Computed values

According to r2SCAN+D3(BJ), a free-standing 2D crystal of AgScP2Se6 in P-31c, no. 163 (2-layer-thick film) has a calculated band gap of 1.9 eV.

According to WC, Ni2MoSi3 in Pmc21, no. 26 has a D(E) averaged from about 0.4 eV below to about 0.4 eV above EF of 0.275 states/eV per atom.

At the BEEF-vdW level, the (100) surface of zinc telluride (ZnTe) in Pmmn, no. 59 (d_slab = 8.6 Å) shows an ionisation energy of 5.6 eV. As measured, ZnTe (phase not stated) has an ionisation energy of 5.76 eV (photothreshold).

According to HSE06 hybrid DFT, an Ag atom occupying a Cu lattice site in stannite-type SnHgCu2Te4 (1 of 8 replaced) has a calculated largest energy gap near the Fermi level of 0.417 eV and a calculated HOMO-LUMO energy gap ΔEHL of 0.417 eV.

According to r2SCAN meta-GGA, neutral interstitial N in Be2BaN2 in I4/mcm, no. 140 (supercell of 30 atoms) has a total spin magnetic moment of the cell of 1 μB and a largest local spin magnetic moment μ_spin of 0.302 μB.

According to r2SCAN+SOC, Mo3Ta2 (110) in P4/mmm, no. 123 (d_slab = 6.7 Å) has a D(E) averaged from about 0.2 eV below to about 0.2 eV above EF of 0.965 states/eV per atom.

At the optB86b-vdW level, silver aluminium sulfide (AgAlS2) in P3m1, no. 156 shows a V/N of 18 Å^3/atom. As measured, it has a volume of 18.14 Å³/atom (diffraction).

At the HSE12 level, MoNb5N6 in P-31m, no. 162 shows a calculated band gap of 0.0 eV.